DFT results

Calculations on rock-salt KCl (space group Fm-3m) with r²SCAN+D3 yield a B0 of 21 GPa. Experiment gives it a bulk modulus of 17.4 GPa (NaCl structure, 298 K, adiabatic). Calculations on hexagonal HoMnO3 (space group P63cm) with PET-OMat, Reuss's bound at 300 K, on a structure that the potential relaxed and DFT didn't yield a B0 of 143 GPa. With LAK, we obtain for cubic SrGeO3 (space group Pm-3m) a B0 of 185 GPa. In the lab, it shows a bulk modulus of 203 GPa (powder, synchrotron X-ray diffraction at 22-55 GPa). Calculations on hcp Cd with vdW-DF-cx yield a B0 of 56 GPa. Experiment gives it a bulk modulus of 48 GPa (polycrystal). With HSE06+D3, we obtain for 1T-VSe2 a B0 of 52 GPa. When VSe2 (P-3m1) is measured, the bulk modulus is 46.5 GPa (1T trigonal, 300 K, high-pressure powder x-ray diffraction). Calculations on perovskite EuMnO3 with PET-OMat, Reuss's bound at 300 K, on a structure that the potential relaxed and DFT didn't yield a B0 of 134 GPa. When it is measured, the bulk modulus is 185 GPa (orthorhombic distorted perovskite, powder, 298 K, Birch-Murnaghan fit, synchrotron high-pressure XRD). Calculations on hexagonal WC (space group P-6m2) with SCAN yield a B0 of 415 GPa. In the lab, WC (P-6m2) shows a bulk modulus of 439 GPa (hexagonal). Calculations on chalcopyrite AgGaSe2 (space group I-42d) with rVV10 yield a B0 of 50 GPa. Experiment gives it a bulk modulus of 59.8 GPa (chalcopyrite). Calculations on Cr2GaC (space group P63/mmc) with r²SCAN, Reuss's bound at 300 K yield a B0 of 136 GPa. When it is measured, the bulk modulus is 188 GPa (powder, synchrotron XRD in a diamond anvil cell to 50 GPa). With r²SCANh, we obtain for rutile TiO2 a B0 of 244 GPa. When it is measured, the bulk modulus is 215.5 GPa (rutile, adiabatic, ultrasonic). With PET-OMAD, Reuss's bound at 300 K, on a structure that the potential relaxed and DFT didn't, we obtain for rock-salt RbI (space group Fm-3m) a B0 of 8 GPa. Measurements on RbI (Fm-3m) find a bulk modulus of 10.49 GPa (NaCl structure, ultrasonic). Calculations on 2H-MoSe2 (space group P63/mmc) with r²SCAN0 yield a B0 of 37 GPa. When MoSe2 (P63/mmc) is measured, the bulk modulus is 45.7 GPa. With r²SCAN, we obtain for orthorhombic Cs2CuCl4 (space group Pnma) a B0 of 14 GPa. As measured, it has a bulk modulus of 15 GPa. With rev-vdW-DF2, we obtain for monticellite (CaMgSiO4) (space group Pnma) a B0 of 105 GPa. In experiments on it, the bulk modulus is 113 GPa (olivine, single crystal, 300 K, isothermal, K' fixed at 4, natural sample with minor Fe, high-pressure X-ray diffraction). Calculations on Si with LAK yield a B0 of 97 GPa. Measurements on it find a bulk modulus of 98 GPa (diamond). With rVV10, we obtain for LaPO4 (space group P21/c) a B0 of 113 GPa. As measured, it has a bulk modulus of 117 GPa (polycrystal). With BLYP, we obtain for rock-salt EuS (space group Fm-3m) a B0 of 45 GPa. As measured, it has a bulk modulus of 61 GPa (298 K). With PBEsol, Reuss's bound at 300 K, on the crystal relaxed again in that, we obtain for hexagonal Be (space group P63/mmc) a B0 of 117 GPa. As measured, Be (P63/mmc) has a bulk modulus of 115.1 GPa. With r²SCAN+D4, we obtain for Co2SiO4 (space group Pnma) a B0 of 154 GPa. Experimentally, Co2SiO4 (Pnma) has a bulk modulus of 148 GPa. Calculations on rhombohedral Sb (space group R-3m) with HSE06+D3, Reuss's bound, as under hydrostatic pressure yield a B0 of 48 GPa. Measurements on it find a bulk modulus of 36.9 GPa (piston displacement). With r²SCAN, Reuss's bound at 300 K, we obtain for cubic Y3Ga5O12 (space group Ia-3d) a B0 of 168 GPa. In experiments on Y3Ga5O12 (Ia-3d), the bulk modulus is 175 GPa (garnet, single crystal, from measured elastic constants, Brillouin scattering). With r²SCANh, we obtain for rock-salt SrTe a B0 of 35 GPa. When SrTe (Fm-3m) is measured, the bulk modulus is 40 GPa. With RPBE, we obtain for LiLuF4 (space group I41/a) a B0 of 72 GPa. As measured, it has a bulk modulus of 85 GPa (tetragonal I4_1/a, Birch-Murnaghan fit to experimental P-V data). Calculations on Ti2GeC MAX phase with revPBE yield a B0 of 148 GPa. Measurements on Ti2GeC (P63/mmc) find a bulk modulus of 211 GPa (298 K, compression). With rev-vdW-DF2, we obtain for chalcopyrite CuInSe2 (space group I-42d) a B0 of 57 GPa. In experiments on it, the bulk modulus is 75 GPa. With revPBE, we obtain for hcp Lu a B0 of 44 GPa. Measurements on it find a bulk modulus of 47.6 GPa (hcp). With r²SCAN+D4, we obtain for B1 KI a B0 of 13 GPa. In experiments on KI (Fm-3m), the bulk modulus is 11.7 GPa (NaCl structure, 298 K, adiabatic). With revTPSS, we obtain for fluorite-type SrCl2 (space group Fm-3m) a B0 of 35 GPa. Measurements on SrCl2 (Fm-3m) find a bulk modulus of 36 GPa (fluorite, 298 K, isothermal, from single-crystal constants, Brillouin scattering elastic constants). With r²SCAN, we obtain for EuB6 (space group Pm-3m) a B0 of 159 GPa. In the lab, it shows a bulk modulus of 157 GPa (single crystal, 298 K, X-ray compression). Calculations on alpha-Al2O3 (space group R-3c) with DFT-LDA yield a B0 of 258 GPa. In experiments on it, the bulk modulus is 257 GPa (corundum, isothermal). Calculations on wolframite-type MgWO4 (space group P2/c) with r²SCAN0 yield a B0 of 158 GPa. In experiments on MgWO4 (P2/c), the bulk modulus is 160 GPa (wolframite, powder, high-pressure x-ray diffraction). Calculations on orthorhombic Sr2Co2O5 (space group Ima2) with optB86b-vdW yield a B0 of 109 GPa.